Computed values

When Ca₃Al₃SbSi₂O₁₄ (P321) is calculated with an estimate of Ce³⁺'s light (r2SCAN+U ΔSCF and a learned potential's force constants, scaled to measurement), the est. Ce(III) 5d-to-4f transition energy in emission is 3.22 eV.
When BaSi₂O₂N₂ (Pbcn) is calculated with an estimate of Ce³⁺'s light (PBEsol ΔSCF and a learned potential's force constants, scaled to measurement), the est. Ce(III) 5d-to-4f transition energy in emission is 3.23 eV.
When LaPO4 (P21/c) is calculated with an estimate of Ce³⁺'s light (PBEsol ΔSCF and a learned potential's force constants, scaled to measurement), the est. Ce(III) 5d-to-4f transition energy in emission is 3.70 eV.
When Sr3(BO3)P (P63/mmc) is calculated with an estimate of Ce³⁺'s light (PBEsol ΔSCF and a learned potential's force constants, scaled to measurement), the est. Ce(III) 5d-to-4f transition energy in emission is 2.68 eV.